compound & space group & system & method & remark & result & experimental value \\
\hline
ZnInSbTe & R3m & - & PET-OMAD-S (machine-learned potential) & - & K$_0$ 43 GPa & - \\
Ni$_2$CuTi$_5$ & No. 131 & - & HSE & doubtful: it includes the strain energy of another functional's geometry & total-energy difference E − E(ordered I4/mmm) -3.616 meV/atom & - \\
In$_2$BiScO$_6$ & No. 187 & - & GGA-PBEsol & - & ΔH$_f$ -1.94 eV per atom & - \\
SnMg$_3$Ag$_2$Zr$_2$ & No. 69 & - & vdW-DF-cx & - & computed E$_{gap}$ 0.00 eV & - \\
Cu$_9$Ni & No. 8 & - & MACE-MPA-0 (machine-learned potential) & without LO-TO splitting & highest phonon wavenumber at q = 0 (without LO–TO splitting) 243 1/cm & - \\
rock-salt strontia & - & - & HSE & - & volume 17.2 Å^3/atom & volume = 17.01 Å³/atom (diffraction) \\
NiPtZr$_3$Hf$_3$ & No. 146 & - & PET-OMat-S (machine-learned potential) & - & lowest ω$_{opt}$(Γ) (< 0 if imaginary) 61.48 1/cm & - \\
zinc silicon nitride & No. 187 & - & DFT-LDA & - & volume 11.1 Å^3/atom & - \\
half-Heusler NbIrGe & F-43m & - & GGA-PBEsol & - & computed direct band gap 1.111 eV & - \\
Pb4SSeTe2 & C2/m & - & r²SCAN & - & ΔH$_f$ -0.58 eV per atom & - \\
YCa$_2$SrTe$_4$ & No. 10 & - & r2SCAN+SOC & - & volume 32.5 Å^3/atom & - \\
rubidium tetrathioarsenate & No. 217 & - & AM05 & - & harmonic mean of the directional hole effective masses 1.967 m0 & - \\
Ta$_6$V$_2$HfC$_6$ & No. 71 & -2.4% biaxial strain in the (010) plane & PET-OMAD-S (machine-learned potential) & - & energy difference ΔE with respect to the unstrained lattice 21.78 meV/atom; mean in-plane normal stress in the tension-positive convention -12.06 GPa & - \\
Ag$_4$Au$_5$Sb & No. 156 & - & optB88-vdW & - & N(E) within ~0.2 eV of E$_F$ 0.268 states/eV per atom & - \\
AuAgNi$_8$La$_4$Sb$_6$ & No. 121 & - & WC & doubtful: it includes the strain energy of another functional's geometry & ΔH$_f$ -0.57 eV per atom & - \\
Sn$_2$Ta$_2$S$_7$Se & No. 156 & - & r2SCAN+D3(BJ) & - & N(E) within ~0.4 eV of E$_F$ 0.304 states/eV per atom & - \\